Calculated properties

Crystal, Space group, Case, Theory, Remark, Result, experiment
As1 Sb1 Zn1, "P3m1, No. 156", constrained to the HgSbAs lattice, PBEsol, -, average nearest-neighbor distance ⟨dNN⟩ 2.831 Å; average of the 6 shortest interatomic distances from the Zn site 2.987 Å, -
C2H6Cl2STe, "P21, No. 4", -, mBEEF, doubtful: it includes the strain energy of another functional's geometry, enthalpy of formation -0.32 eV atom⁻¹, -
CsCl-type MnPd, -, ε_biax = -3% in the (111) plane, r2SCAN, not the ground state, magnetic moment 2.27 Bohr magnetons per atom, -
HfNb2WC3, R3m, at 1.5 GPa, vdW-DF, -, calculated band gap 0.00 eV, -
3R-Lu2CCl2, -, -2% strain applied along the [1-100] axis, r2SCAN+D3(BJ), -, V/N 19.9 Å³/atom, -
CrB3, R-3m, -, TM, -, enthalpy of formation -0.33 eV atom⁻¹, -
Bi1 Li1 Mn1 O1, "Pmma, No. 51", -, BEEF-vdW, -, V/N 18.0 Å³/atom, -
Mn1 Se4 Ti2, "C2/m, No. 12", parallel spins, PBEsol, -, V/N 18.7 Å³/atom, -
Ag1 Hf1 Si2, "P4/nmm, No. 129", -, HSE06, -, "second-order elastic constant C44 82.08 GPa; ν_VRH 0.254; speed of sound (longitudinal, polycrystalline) 5.201 km/s; shear sound speed (polycrystalline) 2.986 km/s; elastic-constant Debye temperature TD 386.5 K", -
CsHTe, P21/m, -, BEEF-vdW, -, calculated minimum direct energy gap 2.490 eV, -
C1 Hf1 Nb1 Zn1, "P2/m, No. 10", -, PBEsol, -, density of states within about 0.2 eV of the Fermi energy 0.571 states/eV per atom, -
Hf2 S3 Se1, -, atomically thin sheet, LDA, -, calculated minimum direct energy gap 0.889 eV, -
Hf2 Se1 Te1, "P-6m2, No. 187", -, AM05, -, calculated band gap 0.00 eV, -
S2 Se1 Zn3, "P63mc, No. 186", at 6 GPa, HSE06, -, calculated band gap 3.15 eV, -
Cl, "Cmce, No. 64", at 1.5 GPa, QSGW, -, calculated band gap 6.73 eV, -
Cs2 Na1 O4 Sb1, "I-4, No. 82", at 0.5 GPa, r2SCAN, -, V/N 21.4 Å³/atom, -
Mg3 Pt12 W1, "P4/mmm, No. 123", -, EAM (force field), -, Voigt–Reuss–Hill shear modulus 42.78 GPa; aggregate Young's modulus Y (VRH) 119.8 GPa; second-order elastic constant C11 235.6 GPa; second-order elastic constant C12 182.7 GPa; second-order elastic constant C13 182.5 GPa; second-order elastic constant C33 235.9 GPa, -
ZrIrNiSn, R3m, "+2.4% uniaxial strain along [11-20], other dimensions held", r2SCAN, -, density of states within about 0.2 eV of the Fermi energy 0.707 states/eV per atom; average band velocity magnitude at EF 3.309 10⁵ m/s; ΔE vs. the undeformed cell 5.301 meV/atom; applied uniaxial stress (σ > 0 for tension) 5.023 GPa, -
CaLaAlSn, Amm2, on the lattice of CaLaGaSn, PET-MAD-S 1.6 (machine-learned potential), -, compression modulus 54 GPa, -
TlNiScF6, P312, -, SCAN+rVV10, -, enthalpy of formation -3.08 eV atom⁻¹, -
Mo1 Nb2 V1, "P4/mmm, No. 123", -, vdW-DF3-opt1, -, V/N 15.9 Å³/atom, -
Bi5 Ga2 In3, "P4/mmm, No. 123", -, SCAN+rVV10, doubtful: it includes the strain energy of another functional's geometry, enthalpy of formation 0.14 eV atom⁻¹, -
Al8 As4 Bi6 Ga1 In1, "Pm, No. 6", -, OFR2, -, reflectance R at λ = 589 nm 41.04 %; refractive index at a wavelength of 589 nm 4.147; extinction coefficient κ (λ = 589 nm) 1.282; refractive index at a wavelength of 193 nm 0.854; extinction coefficient κ (λ = 193 nm) 2.190, -
CsCl-type CaTe, -, -, HSE06, -, calculated band gap 0.41 eV, CaTe (Fm-3m): optical gap 4.1 eV
Cd1 I2, -, atomically thin sheet, HSE06, -, calculated minimum direct energy gap 3.660 eV, -
Ir3Pt2Ni, C2/m, -, PBEsol, -, lowest optical-branch frequency at the BZ center (negative for an imaginary mode) 94.67 cm⁻¹, -
Ga1 Ta2 W3, "Cmmm, No. 65", -, r2SCAN, -, crystal density 16.65 g/cm3; average nearest-neighbor distance ⟨dNN⟩ 2.743 Å; lattice constant a 4.425 Å; lattice constant b 13.30 Å; c 3.333 Å; average of the 14 shortest interatomic distances from the Ga site 2.939 Å, -
C10H6B2F4N4, "C2/m, No. 12", at 4 GPa, rVV10, doubtful, hole eff. mass (directional harmonic avg.) 4.236 m₀, -
Ag1 F1 Pb1 Te1, "P4/nmm, No. 129", -, SevenNet-l3i5 (machine-learned potential), -, "second-order elastic constant C44 0.44 GPa; ν_VRH 0.448; speed of sound (longitudinal, polycrystalline) 2.442 km/s; shear sound speed (polycrystalline) 0.750 km/s; elastic-constant Debye temperature TD 88.70 K", -
Mo1 S1 Se3 Te2 W2, "P1, No. 1", "ordered, space group P1, 38% unlike pairs", M06-SX, doubtful: it includes the strain energy of another functional's geometry, relative energy taking the Cm atomic ordering with 42% unlike-species pairs as zero -4.993 meV/atom, -
Ca1 Fe1 Ga2 Mg1, "P4/mmm, No. 123", -, r2SCAN, not the ground state; doubtful: it includes the strain energy of another functional's geometry, enthalpy of formation -0.09 eV atom⁻¹, -
Ir1 Sn1 Te4, "P2/m, No. 10", -, HSE06+D3(BJ), -, enthalpy of formation -0.34 eV atom⁻¹, -